Calculated properties

Compound & Space group & System & Theory & Remark & Result & experiment \\
\hline
AlBN2 & P3m1 & (11-20) surface, 8.6 Å film & LAK & doubtful: it includes the strain energy of another functional's geometry & specific surface energy 1.02 J/m^2 & - \\
MnCoNi & P3m1 & - & MEAM (force field) & without LO-TO splitting & top zone-centre optical mode 254 cm-1 & - \\
Rb₂CdCl₄ & I4/mmm & - & r2SCAN meta-GGA & doubtful: it includes the strain energy of another functional's geometry & formation energy per atom -1.88 eV per atom & - \\
Ti2NbAl3 & P-3m1 & (10-10) surface, 11.7 Å film & DFT (PBEsol) & - & mean nearest-neighbour distance 2.653 Å; film thickness (nucleus to nucleus) 10.62 Å; min. internuclear distance 2.590 Å & - \\
Sb & - & (0001) film, around 7 angstroms thick, outermost antimony swapped out for tin & DFT (PBEsol) & - & electronic density of states near the Fermi level (within about 0.2 eV) 0.747 states/eV per atom & - \\
SnGe₃I₈ & R3̄m & sheet, 3-layer & rVV10 & - & mean nearest-neighbour distance 3.070 Å; geometric thickness (center to center of the outermost atoms) 17.60 Å; average spacing between neighboring layers 6.968 Å & - \\
ScAlN2 & C2/m & neutral N vacancy (next to 2 Al and 4 Sc), 24-atom cell & r2SCAN meta-GGA & - & mean outward relaxation of the nearest neighbours around the defect 0.036 Å; largest displacement magnitude among host-lattice atoms 0.117 Å & - \\
TiMoGe₂Si₂ (100) & C2 & 8.4 Å thick & optB86b-vdW & - & work function Φ 4.54 eV & - \\
YSc₂N₃ & I4/mmm & - & r2SCAN meta-GGA & - & Debye temperature ΘD from the average sound velocity 776.5 K & - \\
Si₃C (110) & Imm2 & 6.5 Å thick & DFT-LDA & - & electronic density of states near the Fermi level (within about 0.2 eV) 0.272 states/eV per atom & - \\
GeCrTe₃ & - & sheet & DFT (PBE) & - & CBM depth below vacuum 4.58 eV & - \\
MoSSe & P6̄m2 & V_Se⁰, 24-atom cell, μi = μi(pure element) & optB88-vdW & - & defect formation energy 2.77 eV & - \\
3C-GaP & - & - & DFT (PBEsol) & - & formation energy per atom -0.41 eV per atom & formation enthalpy -103 kJ/mol (from red phosphorus, at 298 K, by solution calorimetry in liquid tin) \\
NbTi₃C₄ & R3̄m & - & DFT (PBE) & - & formation energy per atom -0.84 eV per atom & - \\
MoRh & R3̄m & V_Rh⁰, biaxial ε∥ = -1% in (0001) ({111} in cubic indices), 32 atoms/cell, Mo-rich chemical potentials & r2SCAN meta-GGA & - & defect formation energy 2.89 eV & - \\
ZrTiO4 & I-4m2 & (100) surface, 5.9 Å film & DFT-LDA & - & calculated bandgap energy 2.46 eV & bulk ZrTiO4 (alloy, Pbcn): band gap 3.65 eV (diffuse reflectance at room temperature) \\
BiSb & P21/m & (010) surface, 9.0 Å film & PET-MAD-S 1.6 (machine-learned potential) & - & specific surface energy 0.38 J/m^2 & - \\
MgCu2-type ZrV₂ & - & Sc_Zr, substituted fraction x = 1/8 & PET-MAD-S 1.6 (machine-learned potential) & - & substitution energy 0.51 eV & - \\
Ni₃In₂Sb₂ (010) & Cm & 8.1 Å thick & DFT (PBE) & - & mean nearest-neighbour distance 2.555 Å; film thickness (nucleus to nucleus) 6.573 Å; min. internuclear distance 2.493 Å & - \\
In₃GaN₄ (112̄0) & R3m & 6.9 Å thick & DFT (PBEsol) & - & specific surface energy 1.38 J/m^2 & - \\
TiTe₂ & R3m & sheet, layer count 1 & DFT-LDA & doubtful: the gap is so narrow that the bands may be crossed or inverted & calculated direct band gap 0.399 eV & - \\
W₄S₃Se₅ & P3m1 & As_Se (site 3 of 5), substituted fraction x = 1/15 & r2SCAN+D3(BJ) & doubtful & net magnetic moment of the simulation cell (spin only) 0.242 μB; maximum atom-resolved spin moment 0.037 μB & - \\
MgCdZn₂Te₄ & Cm & - & MACE-MPA-0 (machine-learned potential) & - & V/N 32.6 Å3/atom & - \\
Cd₂SeTe & R3m & I_Se, substituted fraction x = 1/7 & DFT (PBE) & - & cell parameter a 4.598 Å; lattice constant c 22.33 Å; average bond length at the dopant site (4 nearest neighbors) 3.129 Å; atomic volume change ΔΩ/Ω0 3.520 % & - \\